Simulation summary

Crystal, Space group, System, Theory, Result, expt.
LaAlTa2O8, C2, +1% biaxial strain in the (100) plane, DFT (PBE), unit-cell parameter a 6.655 Å; b 11.93 Å; c-axis lattice parameter 5.027 Å; mass per unit volume 6.614 g/cm^3; mean NN distance 1.938 Å; shortest Ta–neighbor distance in the first coordination shell 1.926 Å, -
HfZr2VN4, "Pmm2, No. 25", no spin, DFT (PBE), unit-cell parameter a 3.173 Å; b 4.500 Å; c-axis lattice parameter 6.329 Å; mass per unit volume 8.597 g/cm^3; mean NN distance 2.198 Å, -
AgCuCoIn, "F-43m, No. 216", at 10 GPa, DFT (PBEsol), unit-cell parameter a 6.026 Å; mass per unit volume 10.48 g/cm^3; mean NN distance 2.609 Å; avg. NN distance at the In site (8 neighbors) 2.609 Å, -
GaAl3P2Sb2, "P-4m2, No. 115", -, DFT (PBE), unit-cell parameter a 4.152 Å; c-axis lattice parameter 11.64 Å; mass per unit volume 3.773 g/cm^3; mean NN distance 2.512 Å; shortest Al–neighbor distance in the first coordination shell 2.439 Å; distance from aluminum to the furthest atom in its first coordination sphere 2.643 Å, -
Ag3AsO3, "R3c, No. 161", -1% biaxial strain in the (0001) plane, DFT (PBEsol), unit-cell parameter a 7.924 Å; c-axis lattice parameter 10.53 Å; mass per unit volume 7.771 g/cm^3; mean NN distance 1.977 Å; shortest Ag–neighbor distance in the first coordination shell 2.238 Å; distance from silver to the furthest atom in its first coordination sphere 2.489 Å, -
NbMoReWS8, "Pmm2, No. 25", +1% biaxial strain in the (010) plane, r2SCAN+D3(BJ), unit-cell parameter a 3.269 Å; b 11.95 Å; c-axis lattice parameter 5.603 Å; mass per unit volume 6.187 g/cm^3; mean NN distance 2.408 Å; shortest W–neighbor distance in the first coordination shell 2.418 Å, -
ZnSiO3, Cm, -1% biaxial strain in the (001) plane, DFT (PBEsol), unit-cell parameter a 11.81 Å; b 2.784 Å; c-axis lattice parameter 6.276 Å; mass per unit volume 4.786 g/cm^3; mean NN distance 1.737 Å; shortest Zn–neighbor distance in the first coordination shell 1.818 Å, unstrained ZnSiO3 (amorphous): density = 3.86 g/cm³ (glass)
Mg2ZnCdO4, P-4m2, -1% uniaxial strain along [110], DFT (PBEsol), unit-cell parameter a 3.310 Å; c-axis lattice parameter 9.373 Å; mass per unit volume 4.697 g/cm^3; mean NN distance 2.003 Å; shortest O–neighbor distance in the first coordination shell 1.975 Å; distance from oxygen to the furthest atom in its first coordination sphere 2.188 Å, -
Pt2Si, P-62m, +3.6% uniaxial strain along [0001], DFT (r2SCAN), unit-cell parameter a 6.399 Å; c-axis lattice parameter 3.745 Å; mass per unit volume 15.69 g/cm^3; mean NN distance 2.393 Å; shortest Pt–neighbor distance in the first coordination shell 2.348 Å; distance from platinum to the furthest atom in its first coordination sphere 2.890 Å, "unstrained Pt2Si (hP9, P-62m): a = 6.43 Å; unstrained Pt2Si (β, Fe2P type, P-62m): density = 16.271 g/cm³ (X-ray density)"
ditantalum pentoxide, "I4/mmm, No. 139", at 5 GPa, DFT (PBEsol), unit-cell parameter a 5.228 Å; c-axis lattice parameter 9.368 Å; mass per unit volume 5.732 g/cm^3; mean NN distance 1.889 Å; shortest O–neighbor distance in the first coordination shell 1.861 Å; distance from oxygen to the furthest atom in its first coordination sphere 1.910 Å, Ta2O5 (phase not stated) at ambient pressure: density = 8.2 g/cm³ (printed as specific gravity)
TbFeGe, "P-6m2, No. 187", -, DFT (PBE), unit-cell parameter a 4.207 Å; c-axis lattice parameter 18.76 Å, -
Ti3Co3GeSi2, "P-6, No. 174", -, DFT (PBEsol), unit-cell parameter a 6.025 Å; c-axis lattice parameter 3.674 Å; mass per unit volume 6.459 g/cm^3; mean NN distance 2.398 Å, -
Al2NP, "P3m1, No. 156", -3% biaxial strain in the (0001) plane, DFT (PBE), unit-cell parameter a 3.383 Å; c-axis lattice parameter 5.886 Å; mass per unit volume 2.817 g/cm^3; mean NN distance 2.019 Å; shortest Al–neighbor distance in the first coordination shell 1.909 Å; distance from aluminum to the furthest atom in its first coordination sphere 2.020 Å, -
AgPt2BiO4, "I4/mmm, No. 139", -, DFT (PBEsol), unit-cell parameter a 4.098 Å; c-axis lattice parameter 13.02 Å; mass per unit volume 11.72 g/cm^3; mean NN distance 2.049 Å, -
CsAuSe, "Cmcm, No. 63", +2.25% biaxial strain in the (001) plane, DFT (PBEsol), unit-cell parameter a 7.300 Å; b 8.807 Å; c-axis lattice parameter 6.791 Å; mass per unit volume 6.220 g/cm^3; mean NN distance 2.821 Å; shortest Se–neighbor distance in the first coordination shell 2.423 Å, "CsAuSe (Cmcm): a = 7.165, b = 8.625, c = 6.862 Å (diffraction, on the paper's own axes)"
Mo2WO9, "P-3m1, No. 164", at 2.5 GPa, DFT (PBEsol), unit-cell parameter a 5.345 Å; c-axis lattice parameter 6.543 Å; mass per unit volume 5.332 g/cm^3; mean NN distance 1.888 Å; shortest W–neighbor distance in the first coordination shell 1.893 Å; distance from tungsten to the furthest atom in its first coordination sphere 1.893 Å, -